orthorhombic Cs2F7Rh in Fmmm
functional: r²SCAN
largest atom-resolved magnetic moment: 0.77 μ_B
volume magnetization μ_0M: 0.00 T
absolute value of the spin polarization at E_F: 5 %

CeIr5Si2 in Immm
functional: r²SCAN
volume: 15.9 Å³/atom

CuMnF4 in P-1
functional: r²SCAN+rVV10
volume: 12.0 Å³/atom

orthorhombic CrNb2O6 in Cmc21
functional: r²SCAN+U
ρ_calc: 5.25 g cm⁻³
energy relative to competing phases: 50 meV atom⁻¹

rhombohedral Al9Ce2Cu6Mn2 in R-3m
functional: r²SCAN
E_f: -0.34 eV per atom

trigonal Pt5Sn in P-3m1
functional: GGA-PBE
shear modulus G: 52 GPa
E: 144 GPa

Heusler Cu2InZr
functional: r²SCAN
volume: 16.3 Å³/atom
expt.: volume 16.15 Å³/atom (diffraction)

tetragonal Ir2Ti5V in P-4m2
functional: r²SCAN
computed band gap: 0.00 eV

hexagonal ScF3 (scandium(III) fluoride) in P6/mmm
functional: r²SCAN
shear modulus G: 37 GPa
E: 94 GPa

orthorhombic (NH4)2B4O7·H2O in Fdd2
functional: HSE
computed band gap: 6.45 eV

RbPbF3 in P63
functional: r²SCAN
volume: 28.0 Å³/atom

rhombohedral Cu3HgS8 in R-3
functional: the RPA on formation and cohesion (on PBEsol's orbitals)
ΔE_f^RPA: -0.11 eV per atom
atomisation energy per atom within the random phase approximation (RPA): 2.74 eV per atom